Computed values

Calculations on NaAsTe2 in P4/mbm (at a pressure of 4.5 GPa) with PET-OMat-S (machine-learned potential) yield a cell volume per atom of 24.1 Å³/atom. With rev-vdW-DF2, we obtain for Mn2PBr in R3m (at 1.5 GPa) a net magnetization of 0.48 μB per atom. Calculations on Tm2Ni12P7 in P-6 with PBE yield a formation energy of -0.78 eV per atom. With vdW-DF-C09, we obtain for PdNiSi2 in Pmn21 (-3% biaxial strain in (100), no Poisson relaxation) a DOS near E_F (about ±0.2 eV) of 0.232 states/eV per atom. With PBEsol, we obtain for Pb3HfTi2O9 in Cmmm an effective mass of electrons of 0.71 mₑ. With MACE-MPA-0 (machine-learned potential), we obtain for hexagonal La2O3 in P-3m1 (-1.5% biaxial strain in the (11-20) plane) an energy relative to the unstrained structure of 3.141 meV/atom and a half-trace of the in-plane stress tensor (compression negative) of -2.052 GPa. With LDA, we obtain for an isolated sheet of Sb2Se2Te (in-plane strain: -0.8%, biaxial) an average nearest-neighbor distance ⟨d_NN⟩ of 2.871 Å, a z_max − z_min of the atomic positions of 6.957 Å, a distance from antimony to the closest atom in its first coordination shell of 2.770 Å and a longest center-to-vertex distance in the Sb coordination polyhedron of 2.957 Å. With LDA, we obtain for In2GaP3 in P3m1 (+0.75% [0001] uniaxial strain) an effective mass of electrons of 0.06 mₑ. Calculations on GaAl2N3 in Cmcm with PBE yield a formation energy of -0.91 eV per atom. With r2SCAN, we obtain for NiMn in P4/mmm a DOS near E_F (about ±0.4 eV) of 0.592 states/eV per atom, a highest phonon frequency at q = 0 for the cell used in the calculation of 264.7 cm^-1 and a largest local magnetic moment (spin contribution) of 3.620 Bohr magnetons. With PBEsol, we obtain for In6GaAlP8 in Pm a hole conductivity effective mass (directional harmonic mean) of 0.193 mₑ. Measurements on NaBr (Fm-3m) find a volume of 26.65 Å³/atom (305 K, diffraction). With PET-MAD-S 1.6 (machine-learned potential), we obtain for rock-salt NaBr a cell volume per atom of 26.3 Å³/atom. As measured, Re3B (Cmcm) has a = 2.89, b = 9.313, c = 7.258 Å (diffraction, on the paper's own axes). As measured, unstrained Re3B (orthorhombic, Cmcm) has a density of 19.36 g/cm³ (theoretical density). Calculations on Re3B in Cmcm (+3% uniaxial strain along [010]) with PBE yield a unit cell dimension a of 2.879 Å, a cell length b of 9.677 Å, a cell parameter along the c axis of 7.268 Å, a mass density of 18.68 g/cm^3, an average nearest-neighbor distance ⟨d_NN⟩ of 2.255 Å and a distance from rhenium to the closest atom in its first coordination shell of 2.242 Å. With PBEsol, we obtain for Co3NiSi8 in Pm-3m a cell volume per atom of 12.6 Å³/atom. Calculations on Sr2RuFeO6 in Fm-3m with HSE06 yield a net magnetization of 0.80 μB per atom. Experiment gives GeO2 (rutile, P42/mnm) at ambient pressure a band gap of 4.68 eV. With GW (G₀W₀@PBEsol), we obtain for rutile GeO2 (at a pressure of 2.5 GPa) a calculated electronic band gap of 3.87 eV. With PBE, we obtain for HfTi5N6 in P-31m a formation energy of -1.44 eV per atom. With PBEsol, we obtain for InAlP2 in Cm a formation energy of -0.38 eV per atom. Calculations on MgCdSTe in R3m (-0.5% biaxial strain in the (11-20) plane) with PBE yield an energy relative to the unstrained structure of 0.406 meV/atom and a half-trace of the in-plane stress tensor (compression negative) of -0.359 GPa. Calculations on Ti2NbN3 in I4/mmm with PET-OMAD-S (machine-learned potential) yield a cell volume per atom of 9.7 Å³/atom. Calculations on an isolated sheet of WMo3S8 (+3% uniaxial strain along the shortest lattice vector) with PET-MAD-S 1.6 (machine-learned potential) yield an energy relative to the unstrained structure of 10.09 meV/atom and a σ_2D (uniaxial, tensile positive) of 3.569 N/m. Calculations on Sn3Ge3N8 in Pm with PBEsol (remark: doubtful) yield a hole conductivity effective mass (directional harmonic mean) of 2.436 mₑ. Calculations on cubic SrTiO3 with r2SCAN (remark: doubtful) yield a hole conductivity effective mass (directional harmonic mean) of 1.156 mₑ. Calculations on CdHgSe2 in P3m1 with MACE-MPA-0 (machine-learned potential) yield a cell volume per atom of 30.7 Å³/atom.